{"compound": "triclinic SnTiS2Se2", "space_group": "No. 1", "method": "rVV10", "remark": "doubtful: it relaxed to a cell whose proportions differ from the given one's by over 8%", "DOS within ~0.4 eV of EF [states/eV per atom]": 0.304}
{"compound": "orthorhombic Al2W2S7O", "space_group": "No. 44", "method": "r2SCAN meta-GGA", "remark": "doubtful", "DOS within ~0.4 eV of EF [states/eV per atom]": 0.243}
{"compound": "cubic Ti4C", "space_group": "No. 221", "method": "OFR2", "DOS within ~0.4 eV of EF [states/eV per atom]": 1.402}
{"compound": "trigonal Al4Ga2N5P", "space_group": "No. 156", "system": "(11-20) biaxial strain, ε = +2.25%", "method": "r²SCAN+rVV10", "DOS within ~0.4 eV of EF [states/eV per atom]": 0.051, "strain-induced change in total energy [meV/atom]": 13.31, "⟨σ∥⟩ (tension positive) [GPa]": 7.675}
{"compound": "TiNb5N6", "space_group": "P-62m", "method": "r²SCAN+D3(BJ)", "DOS within ~0.4 eV of EF [states/eV per atom]": 0.285}
{"compound": "monoclinic NbTiSe4", "space_group": "No. 10", "method": "r²SCAN+D3(BJ)", "DOS within ~0.4 eV of EF [states/eV per atom]": 0.494, "highest Gamma-point phonon wavenumber of the calculated cell [cm⁻¹]": 314.7}
{"compound": "tetragonal Zn2W2Nb3Ta", "space_group": "No. 107", "method": "HSE06 hybrid DFT", "DOS within ~0.4 eV of EF [states/eV per atom]": 0.359, "G_VRH [GPa]": 91.51, "E_VRH [GPa]": 236.8, "highest Gamma-point phonon wavenumber of the calculated cell [cm⁻¹]": 241.4, "ΔH_mix relative to Nb2WZn (P4/mmm) and Ta2WZn (P4/mmm) [meV/atom]": -0.165, "Poisson's ratio (Voigt–Reuss–Hill average)": 0.294}
{"compound": "monoclinic Ag7CuS4", "space_group": "No. 8", "method": "HSE06+D3(BJ)", "DOS within ~0.4 eV of EF [states/eV per atom]": 0.028}
{"compound": "spinel MgV2O4", "space_group": "Fd-3m", "system": "+1.6% uniaxial strain along [001], other dimensions held", "method": "DFT-LDA", "remark": "not the ground state", "DOS within ~0.4 eV of EF [states/eV per atom]": 0.669, "spin polarisation near the Fermi level [%]": 78.90, "largest local magnetic moment (spin contribution) [Bohr magnetons]": 1.968, "experiment": "MgV2O4 (Fd-3m): ordered moment = 0.47 μB (for V, the component along c, at a low temperature, by neutron diffraction, on a single crystal)"}
{"compound": "orthorhombic In2Sr", "space_group": "No. 74", "method": "PBEsol+SOC", "DOS within ~0.4 eV of EF [states/eV per atom]": 0.417}
{"compound": "orthorhombic NiCuPt10", "space_group": "No. 44", "method": "AM05", "DOS within ~0.4 eV of EF [states/eV per atom]": 1.615, "largest local magnetic moment (spin contribution) [Bohr magnetons]": 0.000}
{"compound": "tetragonal Sn2Zn4CdMg5", "space_group": "No. 139", "system": "+2.4% biaxial (001) strain at constant perpendicular cell length", "method": "DFT-LDA", "DOS within ~0.4 eV of EF [states/eV per atom]": 0.355}
{"compound": "L12 Cu3Pt", "method": "HSEsol", "DOS within ~0.4 eV of EF [states/eV per atom]": 0.252}
{"compound": "trigonal InPd9Sb2", "space_group": "No. 164", "method": "rev-vdW-DF2", "DOS within ~0.4 eV of EF [states/eV per atom]": 0.397}
{"compound": "monoclinic RuTi2Si2", "space_group": "No. 12", "method": "vdW-DF2", "remark": "doubtful: the average over energy may be far from the value at the Fermi level itself, and can even change the other way", "DOS within ~0.4 eV of EF [states/eV per atom]": 0.833}
{"compound": "tetragonal V2MoNbC2", "space_group": "No. 99", "method": "vdW-DF3-opt1", "DOS within ~0.4 eV of EF [states/eV per atom]": 0.609}